Simulation summary

KYP2O7 (space group Cmcm) / DD-RSH-CAM with spin-orbit coupling / computed E_gap: 9.8 eV
antifluorite Li₂Se / HSE06 with spin-orbit coupling / computed E_gap: 3.7 eV
Ga₅As₃Te₃ (space group Cm) / HSE / computed E_gap: 0.8 eV
HfTe₃ (space group P2₁/m) / vdW-DF-cx / computed E_gap: 0.0 eV
SnNb2(CP3O12)(PO4)3 (space group R3) / r²SCANh / computed E_gap: 3.7 eV
Au₈FeCs₈I₁₆Br₇ (space group P1) / HSE / computed E_gap: 0.0 eV
Sm2CuIn3 (space group P3m1) / r²SCAN (remark: 4f levels left out) / computed E_gap: 0.0 eV
perovskite GaDyO₃ / HSE (remark: 4f levels left out) / computed E_gap: 5.7 eV
MnCa₂₆O₂₇ (space group Fm3̄m) / r²SCAN0 / computed E_gap: 5.5 eV
Sb2SiTe4 (space group R-3m) / HSE06+D3 / computed E_gap: 0.0 eV
Sr3Ge2B6O16 (space group P-1) / HSE / computed E_gap: 6.6 eV
SnPb₃₁Se₃₂ (space group Pm3̄m) / HSE / computed E_gap: 0.6 eV
Sr₃CaMg₈P₈O₃₂ (space group P3̄) / PBE0 / computed E_gap: 7.4 eV
Mg₄Te₃S (space group I4̄2m) / HSE / computed E_gap: 3.1 eV
Ti₃Mg₂O₈ (space group P6₃mc) / DD-RSH-CAM / computed E_gap: 5.8 eV
InAsSe (space group Pnma) / r²SCANh / computed E_gap: 1.4 eV
AgSbSeO₂F₆ (space group P2₁/c) / r²SCAN / computed E_gap: 1.7 eV
chalcopyrite-type ZnGeP₂ / DD-r²SCANH with spin-orbit coupling / computed E_gap: 1.9 eV [measured: band gap 2.0 eV (single crystal, absorption edge and electroreflectance)]
orthorhombic-I ZrO₂ (space group Pbca) / DD-RSH-CAM with spin-orbit coupling / computed E_gap: 6.3 eV [measured: ZrO2 (phase not stated): band gap 5.7 eV (approximate)]
CdBeGe₂P₄ (space group I4̄) / HSE / computed E_gap: 1.7 eV
ZrSi2O6 (space group C2/c) / HSE / computed E_gap: 6.9 eV
Ag₁₆Cu₈RhO₃₂P₇ (space group P1) / HSE / computed E_gap: 1.3 eV
Zn16Al16O15N16Se (space group Cm) / r²SCANh / computed E_gap: 2.9 eV
rhodarsenide (Rh₂As) / HSE / computed E_gap: 0.0 eV
Fe₁₀Sr₁₀O₂₇ (space group Pmm2) / HSE / computed E_gap: 0.0 eV
Ir₈As₂₃Se (space group Pm) / r²SCAN / computed E_gap: 0.3 eV
PtS (space group P42/m) / HSE / computed E_gap: 1.2 eV [measured: PtS (P42/mmc): band gap 1.4 eV (powder, diffuse reflectance)]
Zn₃₂O₁₆TeS₁₅ (space group I4̄) / r²SCANh / computed E_gap: 2.1 eV
Ga₂Sc₄O (space group I4/mmm) / HSE / computed E_gap: 0.0 eV
GaVO4 (space group I-4) / G0W0 with spin-orbit coupling / computed E_gap: 6.1 eV
LiSr8Cu15O16 (space group C2/m) / HSE / computed E_gap: 3.3 eV
TmLiTe₂ (space group P3̄m1) / HSE (remark: 4f levels left out) / computed E_gap: 1.6 eV